Simulation summary

[PBE] tetragonal BaFe2As2 (space group I4/mmm), (101) surface, 3.8 Å film (remark: doubtful): vacuum work function = 4.2 eV; vs expt.: BaFe2As2 (122-type iron arsenide, I4/mmm): work function = 1.8 eV ((001) face, photoemission spectroscopy)